Calculations on InO6Sr2Ta [P21/c, no. 14] with DFT-LDA yield a calculated smallest direct gap of 4.089 eV. In the lab, InO6Sr2Ta (P21/c) shows a band gap of 3.84 eV (powder, diffuse reflectance). With GGA-PBEsol, we obtain for AgLi [Pm-3m, no. 221] (lattice parameters set to LiIn values) a density of states within about 0.2 eV of the Fermi level of 0.300 states/eV per atom. With r²SCAN, we obtain for a sheet of FeS (+1.5% uniaxial strain in its plane, at right angles to a shortest lattice vector) a calculated band gap of 0.00 eV. Calculations on CuIn [R-3m, no. 166] with PBE+SOC yield a volume of 18.6 Å³ per atom. With GGA-PBEsol, we obtain for CoAgSn8 [C222] a volume of 23.3 Å³ per atom. With HSEsol, we obtain for rutile hafnium dioxide a calculated smallest direct gap of 5.545 eV. Experiment gives HfO2 (phase not stated) a smallest direct gap of 5.9 eV. With SevenNet-l3i5 (machine-learned potential), we obtain for BN2Sc [R3m, no. 160] a volume of 10.1 Å³ per atom. With HSE, we obtain for Ge2Si3Sn [P3m1, no. 156] (+0.75% uniaxial strain parallel to [1-100]) a calculated smallest direct gap of 0.205 eV. Calculations on a sheet of GeSe2 (+1.6% biaxial strain in its plane) with GGA-PBEsol yield an ionization potential of 5.86 eV. Calculations on CO2Ti2 [I-4m2, no. 119] with r²SCAN yield a volume of 12.8 Å³ per atom. With DFT-LDA, we obtain for HfPtSi2 [Pmc21, no. 26] (-1.2% (010) biaxial strain) (remark: doubtful: it relaxed to a cell whose proportions differ from the given one's by over 8%) a density of states within about 0.2 eV of the Fermi level of 0.459 states/eV per atom, an energy relative to the unstrained cell of 2.725 meV/atom and a mean in-plane stress, positive in tension of -2.485 GPa. Calculations on CuAu-ordered Ga0.5Al0.5N with GW (G0W0@PBEsol) yield a calculated band gap of 4.51 eV. With DFT-LDA, we obtain for titania(B) (+2.4% (001) biaxial strain) (remark: doubtful) a mean electron effective mass of 2.62 electron masses. In the lab, unstrained TiO2 (anatase, I41/amd) shows an electron mass of 1 m_e (approximate). Calculations on C3Nb4Ta2 [Cm, no. 8] with SevenNet-0 (machine-learned potential) yield a shear modulus (Hill average) of 65.02 GPa, a Young's modulus (Hill average) of 178.0 GPa and an energy relative to the C2/m order with 50% unlike pairs of 2.413 meV/atom. Calculations on CeMg [Pm-3m, no. 221] with GGA-PBEsol yield a calculated band gap of 0.00 eV. Measurements on it find a band gap of 0 eV (CsCl type, a metal, no gap). Calculations on O5SbTa [Cmcm, no. 63] with r²SCAN yield a calculated smallest direct gap of 2.832 eV.